DFT results

Formula & Symmetry & Case & experiment & Functional & Remark & Calculated E$_{gap}$ [eV] \\
\hline
Li2SiS3 & Cc & - & - & DFT (PBEsol) & - & 3.11 \\
Mn$_{8}$Co & I4/mmm & - & - & HSE06 hybrid DFT & not the ground state; doubtful & 0.00 \\
LiNbRhIn & F-43m & - & - & DD-PBE0 & - & 0.71 \\
CoTi$_{2}$S$_{4}$ (001) & C2/m & 10.2 Å thick layer & - & HISS & - & 0.00 \\
Mn2IrAl & F-43m & (110) surface, 4.1 Å film & - & PBEsol+DMFT & - & 0.00 \\
TiCoAgAl & P4mm & - & - & HSE06 hybrid DFT & - & 0.00 \\
Cs$_{2}$Se (010) & Fdd2 & 14.4 Å thick layer & - & HSE06 hybrid DFT & - & 2.30 \\
CrSiTe3 & R-3 & sheet, 1 layer & bulk CrSiTe3 (layered rhombohedral R-3): band gap = 0.4 eV (single crystal, 300 K, UV-visible absorption) & HSE06 hybrid DFT & - & 1.01 \\
Pt4Cu3 & I4/mmm & - & - & HSE06 hybrid DFT & - & 0.00 \\
LaCuIrGe2 & I-4m2 & (100) surface, 4.2 Å film & - & BEEF-vdW & - & 0.00 \\
In$_{3}$P$_{2}$Sb (110) & Cmc2$_{1}$ & 8.4 Å thick layer & - & HISS+SOC & - & 2.07 \\
Nb2Pt3 & Immm & (001) surface, 7.1 Å film & - & HSE06 hybrid DFT & - & 0.00 \\
MnFeAs (110) & F-43m & 9.6 Å thick layer & - & PBEsol+DMFT & - & 0.00 \\
ZrMnPt2 & - & (100) film, about 8 Å thick & - & HSE06 hybrid DFT & - & 0.00 \\
SnGeSTe & Pm & - & - & HSE06 hybrid DFT & - & 0.83 \\
Ba$_{2}$MgF$_{6}$ (100) & I4/mmm & 4.0 Å thick layer & - & HSE12s+SOC & - & 8.71 \\
LaNi$_{9}$In$_{2}$ (100) & P4/mbm & 4.1 Å thick layer & - & HSE06 hybrid DFT & - & 0.00 \\
LaFeF$_{6}$ & Fm-3m & - & - & HSE06 hybrid DFT & - & 5.21 \\
LaYNi$_{4}$Sn$_{2}$ (11-20) & P-6m2 & 4.3 Å thick layer & - & r2SCAN meta-GGA & - & 0.00 \\
Ti2TaW2Mo4 & C2/m & (001) surface, 20.1 Å film & - & HSE06 hybrid DFT & - & 0.00 \\
Mg$_{2}$NiSi (11-20) & P6$_{3}$/mmc & 10.2 Å thick layer & - & DFT-LDA & - & 0.00 \\
LaTaO$_{4}$ (101) & I4$_{1}$/a & 4.9 Å thick layer & - & HSE06 hybrid DFT & - & 5.71 \\
Y$_{5}$Au$_{4}$Al (110) & P4/mmm & 7.5 Å thick layer & - & HSE06 hybrid DFT & - & 0.00 \\
V2MoS6 & C2/m & - & - & HSE12s & - & 0.00 \\